GGA-PBEsol gives Sn-site Bi in ordered Si0.5Ge0.25Sn0.25 (P3m1) (25% Bi) a density of states within about 0.4 eV of the Fermi level of 0.218 states/eV per atom.

LDA predicts that a sheet of ordered InTe0.5Se0.5 (P3m1) (2 layers) has a cleavage energy of 0.17 J/m2.

PET-MAD-S 1.6 (machine-learned potential) gives the (010) SiO2 surface (Pna2_1) (14.1 Å film) a surface energy of 2.13 J/m2. When SiO2 (phase not stated) is measured, the mean surface energy is 0.2577 J/m² (powder, filler surface in air, sum of dispersion and polar components, gravimetric wetting measurement).

r²SCAN+D3(BJ) gives rhombohedral P a density of states within about 0.4 eV of the Fermi level of 0.163 states/eV per atom.

GGA-PBEsol predicts that the neutral H vacancy in Li2PdH4 (I4/mmm) (28-atom cell) (remark: doubtful: the moment doesn't fit the electron count, so bands are partly filled on this k-mesh) has a net spin moment of the cell of 0.879 μB and a largest spin moment on one atom of 0.246 μB.

mBJ predicts that the neutral Mg vacancy in h-MgO (P6_3/mmc) (32-atom cell) has a calculated widest gap near the Fermi level of 4.370 eV and a calculated gap between filled and empty levels of 0.716 eV. In the lab, undoped MgO (Fm-3m) shows a band gap of 7.83 eV.

LDA gives the (001) InBi surface (P4/nmm) (20.1 Å film) (remark: doubtful: it includes the strain energy of another functional's geometry) a surface energy of 0.32 J/m2.

GGA-PBE gives Al3PAs2 (P3m1) a formation energy of -0.53 eV/atom.

PET-OMat-S+D3(BJ) (machine-learned potential) gives the (010) ordered In0.5Ga0.5N surface (Pmc2_1) (5.8 Å film) a surface energy of 1.62 J/m2.

GGA-PBE gives Pb substituting for Zr in rock-salt ZrN (Fm-3m) (1 in 16) (remark: doubtful: it includes the strain energy of another functional's geometry) a substitution energy of 6.97 eV.

HSE predicts that Ag substituting for Hg (site 1 of 2) in CdHg2Se3 (P3m1) (1 in 8) (remark: doubtful) has a net spin moment of the cell of 0.000 μB and a largest spin moment on one atom of 0.000 μB.

GGA-PBE predicts that the (010) orthorhombic PtSi surface (Pnma) (9.1 Å film) has a surface energy of 1.41 J/m2.

GGA-PBEsol predicts that the (101) ThCr2Si2-type BaRu2As2 surface (3.9 Å film) (remark: doubtful: the gap is so narrow that the bands may be crossed or inverted) has a calculated band gap of 0.07 eV. As measured, bulk BaRu2As2 (I4/mmm) has a band gap of 0 eV (metallic, no gap).

r²SCAN+D3(BJ) predicts that a sheet of MoSSe (Cm) (1 layer) has a mean distance to the nearest neighbour of 2.441 Å, a height between the outermost atoms of 3.420 Å, a lattice constant a of 3.236 Å and a lattice constant b of 5.595 Å.

GGA-PBEsol predicts that a neutral interstitial B atom in RuNi (R-3m) (32-atom cell, Ni-rich) has a formation energy of -0.32 eV.

rev-vdW-DF2 gives 4Hc-TaSe2 (remark: doubtful) a density of states within about 0.4 eV of the Fermi level of 0.656 states/eV per atom.

PET-OMAD-S (machine-learned potential) predicts that the (101) Mg2Zn surface (I4/mmm) (9.3 Å film) has a surface energy of 0.90 J/m2.

GGA-PBEsol predicts that MgCdZnO3 (P21/m) has a hole mass (harmonic mean over directions) of 0.901 m_e, a shear modulus (Hill average) of 60.21 GPa, a Young's modulus (Hill average) of 160.1 GPa, a Poisson's ratio (Hill average) of 0.330 and a longitudinal speed of sound in a polycrystal of 6.062 km/s.

r²SCAN gives the (11-20) Si9C surface (R3m) (7.4 Å film) a work function of 5.12 eV.

r²SCAN predicts that the (11-20) HgZnSSe surface (R3m) (16.3 Å film) (remark: doubtful: it includes the strain energy of another functional's geometry) has a surface energy of 0.31 J/m2.

r²SCAN predicts that S-site N (site 1 of 3) in Sn2PtS6 (P-3m1) (1 in 24) (remark: doubtful) has a net spin moment of the cell of 1 μB.

PBE+D3 predicts that ordered Cs0.25K0.75Cl (Pm-3m) has a calculated widest gap near the Fermi level of 4.548 eV and a calculated gap between filled and empty levels of 4.548 eV.

r²SCAN predicts that the (100) surface of KHg2 (Imma) (7.6 Å film) has a density of states within about 0.2 eV of the Fermi level of 0.433 states/eV per atom.

GGA-PBE gives the (11-20) surface of BaPbSSe (R3m) (9.0 Å film) a surface energy of 0.36 J/m2.

LDA predicts that the (110) alpha-Fe surface (13.8 Å film) (remark: doubtful: it includes the strain energy of another functional's geometry) has a surface energy of 3.31 J/m2. As measured, Fe (δ, Im-3m) has a mean surface energy of 1.91 J/m² (at melting point, in argon, zero creep).

GGA-PBE gives ZrTaAlC (P-3m1) a density of states within about 0.4 eV of the Fermi level of 0.360 states/eV per atom.

LDA gives a sheet of Hf3S5Te (Cm) (1 layer) a work function of 5.22 eV.

LDA gives a sheet of NbW3S4Se4 (Cm) (1 layer) a density of states within about 0.2 eV of the Fermi level of 0.367 states/eV per atom.

HSE06@PBE predicts that Ba-site Sr in cubic BaSnO3 (Pm-3m) (1 in 8) has a calculated widest gap near the Fermi level of 2.587 eV and a calculated gap between filled and empty levels of 2.587 eV. In the lab, undoped BaSnO3 (perovskite, Pm-3m) shows a band gap of 3.1 eV.

GGA-PBEsol predicts that SrCa3Zn2N4 (Amm2) has a mean distance from Sr to its 5 nearest neighbours of 2.557 Å.

LDA predicts that the (110) surface of RuTi (Pm-3m) (6.4 Å film) has a work function of 4.89 eV.

GGA-PBE predicts that the (10-10) surface of ZnGeN2 (R-3m) (4.3 Å film) has a surface energy of 1.13 J/m2.